Computed values

At the HSE level, rhombohedral BaTiO3 in R3m shows a calculated direct band gap of 4.33 eV. When BaTiO3 (tetragonal, P4mm) is measured, the smallest direct gap is 3.13 eV (single crystal, 298 K, from k^2 extrapolation, optical absorption edge).
At the r2SCAN+rVV10 level, Ti2Nb21S43 in R3 (remark: the magnetic order is undecided) shows a maximum on-site magnetic moment of 0.12 μ_B, a saturation magnetization of 0.00 T, an unsigned degree of spin polarisation at E_F of 4 % and a lowest energy among non-FM spin configurations, referenced to FM of 1 meV per magnetic atom.
According to r²SCAN, the (110) surface plane of rock-salt MnN has a r2SCAN energy change on adsorption of H2O without dissociation of -0.67 eV.
At the r²SCAN level, L21 Rh2MnPb shows a net magnetic moment μ of 1.26 μ_B/atom. Measurements on it find a net moment of 1.03 μB/atom.
At the r2SCAN+rVV10 level, BeCHF2 in P-3m1 shows a net magnetic moment μ of 0.00 μ_B/atom.
At the r²SCAN level, the (100) surface plane of ordered MnCoNiSn0.5Ge0.5 in P-4m2 shows a specific surface energy of 1.59 J/m2.
According to HSE, Hf2 Li4 N5 Sc1 in P2_1/m has a calculated direct band gap of 2.42 eV and a calculated electronic band gap E_g with SOC included of 2.38 eV.
At the r²SCAN level, F12 H12 N3 Na1 Sn4 in P1 shows a K_0 of 17 GPa.
At the r²SCAN level, As1 K1 Re1 Te7 W5 in P1 shows a net magnetic moment μ of 0.00 μ_B/atom.
At the r²SCAN level, Ag1 La1 O7 Ta2 in Imma shows a crystallographic density D_x of 8.12 g/cm3, an energy relative to competing phases of 18 meV/atom and a crystal binding energy relative to isolated atoms of 6.79 eV/atom.
According to r²SCAN, the (111) surface plane of S24 Sc4 Zr9 in C2/m has a specific surface energy of 0.41 J/m2.
According to r²SCAN, Cu3 La4 O12 Rh1 in P2_1/c has a crystallographic density D_x of 7.26 g/cm3, an energy relative to competing phases of 8 meV/atom and a crystal binding energy relative to isolated atoms of 5.64 eV/atom.
According to r²SCAN, the (0001) surface plane of Ge3 La5 in P6_3/mcm has a specific surface energy of 0.78 J/m2.
At the r²SCAN level, S17 Se6 Zn24 in Pm shows a heat of formation of -0.89 eV/atom.
At the r2SCAN+U level, Cr2 O7 Ti2 in Pc shows a calculated bandgap energy of 2.09 eV.
At the r2SCAN+rVV10 level, wulfenite (PbMoO4) shows a crystallographic density D_x of 6.90 g/cm3, an energy relative to competing phases of -95 meV/atom and a crystal binding energy relative to isolated atoms of 5.39 eV/atom. In experiments on PbMoO4 (I41/a), the density is 6.7 g/cm³ (wulfenite).
According to r²SCAN, Na1 P7 Si5 W2 in P2/m has a mean atomic volume of 19.4 Å³/atom.
According to r²SCAN, Al4 As2 Cs1 Ir8 Zn2 in P4/mmm has a net magnetic moment μ of 0.00 μ_B/atom.
At the HSE level, Sn2 Zr1 in Fddd shows a heat of formation of -0.31 eV/atom.
At the r²SCAN level, Ba1 Ge2 Rh2 in I4/mmm shows a net magnetic moment μ of 0.00 μ_B/atom.
According to r²SCAN, In1 N6 Re3 in P3_1 has a mean atomic volume of 11.8 Å³/atom.
At the r²SCAN level, Ag1 B2 Li1 S4 in I-4 shows a crystallographic density D_x of 3.54 g/cm3, an energy relative to competing phases of 32 meV/atom and a crystal binding energy relative to isolated atoms of 4.20 eV/atom.
At the r²SCAN level, Cd2 Ni3 Sn1 in P6/mmm shows a K_0 of 116 GPa.
At the RPBE level, the (111) surface plane of Ga1 Ge1 Ni1 in F-43m (slab: large) shows a RPBE ΔE_ads(*C) of 3.57 eV, a RPBE-calculated adsorption energy E_ads for CH3 of 0.58 eV and a difference in adsorption energy (C minus CH3) calculated with the RPBE functional of 2.99 eV.